tetragonal Y4ZnGe3 in P4/mmm; PET-OMat-S (machine-learned potential); lowest zone-center optical phonon frequency (negative if imaginary): 59.61 1/cm
hexagonal RbAgSe in P63/mmc; HLE16; ε∞ (isotropic average): 4.275; directionally averaged long-wavelength refractive index: 2.067
tetragonal sodium aluminum iodide (NaAlI4) in I-4; PET-OMAD-S+D3(BJ) (machine-learned potential); lowest zone-center optical phonon frequency (negative if imaginary): 20.69 1/cm
Ag2HfBr5Cl in Cm; HSE06+D3; highest Γ-point phonon frequency of the simulation cell: 297.1 1/cm; mixing enthalpy with respect to P-31m Ag2HfCl6 and P-31m Ag2HfBr6: -1.521 meV per atom
tetragonal Cs4RbCuO2Se in P4/mmm; DFT-LDA (remark: doubtful); hole effective mass (harmonic mean over directions): 2.065 m0
La3CoSn in Pm-3m; HSE; enthalpy of formation: -0.37 eV per atom
rhombohedral Al7As4Sb3 in R3m; PET-OMat-S+D3(BJ) (machine-learned potential); C44: 29.37 GPa; Voigt-Reuss-Hill Poisson ratio ν_VRH: 0.278; calculated Vickers hardness (empirical relation): 4.953 GPa; longitudinal sound speed in the polycrystalline material: 5.171 km s⁻¹; shear sound speed (polycrystalline): 2.869 km s⁻¹; Debye temperature from elastic wave velocities: 323.6 K
tetragonal In4PN2Sb in P-4m2; r2SCAN+SOC; N(E) within ~0.2 eV of EF: 0.225 states/eV per atom
triclinic SnZrI5Cl in P1; CAM-B3LYP (remark: doubtful: this method may have relaxed the cell to another structure than the given one); highest Γ-point phonon frequency of the simulation cell: 354.0 1/cm; mixing enthalpy with respect to R-3 SnZrCl6 and R-3 SnZrI6: -13.76 meV per atom
tetragonal KRbBr2F2 in I4mm; r²SCAN; highest Γ-point phonon frequency of the simulation cell: 296.3 1/cm
NiAs-type SnCu in P63/mmc; GGA-PBEsol; N(E) within ~0.2 eV of EF: 0.328 states/eV per atom; Fermi velocity averaged over the Fermi surface: 11.56 10⁵ m/s
orthorhombic B5N3Sb2 in Imm2; GGA-PBEsol (remark: doubtful); 589 nm refractive index: 1.503
orthorhombic Mg2Hf5Zr3Zn2 in Imm2; PET-OMat-S (machine-learned potential); GH: 32.58 GPa; Young's modulus (Voigt–Reuss–Hill average): 85.01 GPa; highest Γ-point phonon frequency of the simulation cell: 219.0 1/cm; mixing enthalpy with respect to P4/mmm MgZr4Zn and P4/mmm MgHf4Zn: 2.934 meV per atom; Voigt-Reuss-Hill Poisson ratio ν_VRH: 0.305; longitudinal sound speed in the polycrystalline material: 3.668 km s⁻¹
Ti2V3C4 in C2/m, at 12 GPa; HISS; theoretical energy band gap: 0.00 eV
orthorhombic MgSe2 in Pnnm, using the MgTe2 cell parameters; GGA-PBEsol (remark: without LO-TO splitting); highest phonon wavenumber at q = 0 (without LO–TO splitting): 235 1/cm
tetragonal Ti3NbCN3 in P4/mmm; GGA-PBEsol; bulk modulus B: 304 GPa
cubic Li3Tl in Fm-3m, under biaxial strain of +1% in the (111) plane, other dimensions fixed; GGA-PBEsol (remark: without LO-TO splitting); highest phonon wavenumber at q = 0 (without LO–TO splitting): 348 1/cm
tetragonal CaCu2Zn2 in I4/mmm; r²SCAN; N(E) within ~0.2 eV of EF: 0.396 states/eV per atom; intraband plasma frequency ωp (isotropic average): 6.789 eV; ωp (basal plane): 7.237 eV; intraband plasma energy for polarisation parallel to the c axis: 5.789 eV; direction-averaged resistivity scaling figure of merit (ρ0λ): 9.869 10⁻¹⁶ Ω m²; resistivity–mean free path product in the basal plane: 8.751 10⁻¹⁶ Ω m²
fluorite-type platinum dialuminide in Fm-3m, +1.2% uniaxial deformation along [111]; MEAM (force field); lowest zone-center optical phonon frequency (negative if imaginary): 325.9 1/cm
RePt5 in Cmmm; HSE; lowest zone-center optical phonon frequency (negative if imaginary): 94.24 1/cm
B6P2AsSb3 in P3m1; PET-MAD-S 1.6 (machine-learned potential) (remark: without LO-TO splitting); highest phonon wavenumber at q = 0 (without LO–TO splitting): 767 1/cm
K2InCl5 in C2; GGA-PBEsol; static dielectric constant ε0: 4.8
ZnV2O6 in C2, +1.5% biaxial strain in the (100) plane; GGA-PBEsol; static dielectric constant ε0: 13.0 [lab value: unstrained ZnV2O6 (C2/m): static permittivity 14.6 (polycrystal, microwave dielectric measurement)]
tetragonal HfMo2VC4 in I4/mmm, using the HfNb2VC4 cell parameters; GGA-PBEsol; N(E) within ~0.2 eV of EF: 0.558 states/eV per atom
Mg3Hf4Zr2 in P-1, at 3 GPa; r²SCAN (remark: without LO-TO splitting); highest phonon wavenumber at q = 0 (without LO–TO splitting): 265 1/cm
L12 Pt3Pd; r2SCAN+SOC; enthalpy of formation: -0.03 eV per atom
AlFeB2O6 in R-3; r2SCAN+rVV10 (remark: not the ground state; doubtful); electron effective mass: 7.73 m0
Rb2SeCl4Br2 in I4/mmm; PET-MAD-S 1.6 (machine-learned potential); bulk modulus B: 14 GPa
tetragonal Cd4ZnSeTe4 in I-4m2; DFT-LDA; enthalpy of formation: -0.39 eV per atom
SiSn in Cm; r2SCAN+SOC; volume: 26.9 Å^3/atom
tetragonal Sn2C3 in I-4m2; TM; N(E) within ~0.2 eV of EF: 0.075 states/eV per atom
monoclinic potassium cyanide (KCN) in Cc; PBEsol+D3(BJ); theoretical energy band gap: 5.73 eV